CdGe<sub>2</sub>I<sub>6</sub> (P-3m1), biaxially strained by +3% in the (0001) plane by PBE0@PBE -> computed E<sub>gap</sub> 3.3 eV
MoZnSr<sub>2</sub>O<sub>6</sub> (Fm-3m), (110) in-plane biaxial strain of -3%, no out-of-plane cell relaxation by HSE06@PBE -> computed E<sub>gap</sub> 3.9 eV; vs measured: unstrained MoZnSr2O6 (I4/m): band gap 2.7 eV (powder, diffuse reflectance)
NiFe (R-3m) by rVV10 -> computed E<sub>gap</sub> 0.0 eV
ordered W<sub>0.5</sub>Mo<sub>0.5</sub>Se<sub>2</sub> (P-6m2), biaxially strained by -1.2% in the (0001) plane by PBE+D3(BJ) -> computed E<sub>gap</sub> 0.8 eV; vs measured: W0.5Mo0.5Se2 (monolayer, P63/mmc): optical gap 1.65 eV (monolayer, 12 K, photoluminescence)
ordered In<sub>1.5</sub>Ga<sub>0.5</sub>S<sub>3</sub> (R3), -0.75% uniaxial strain parallel to [11-20] by DFT-PBE -> computed E<sub>gap</sub> 0.2 eV
Na<sub>6</sub>Cl<sub>5</sub>Br (Cmmm), (010) in-plane biaxial strain of -1.5%, no out-of-plane cell relaxation by PBE0@PBE -> computed E<sub>gap</sub> 6.9 eV
ordered Mg<sub>0.75</sub>Zn<sub>0.25</sub>O (Pm-3m) by HSE06@PBE -> computed E<sub>gap</sub> 4.0 eV
Sr6SnGeO2 (Pmma), Pmma order with 67% unlike pairs by DFT-PBEsol -> computed E<sub>gap</sub> 0.0 eV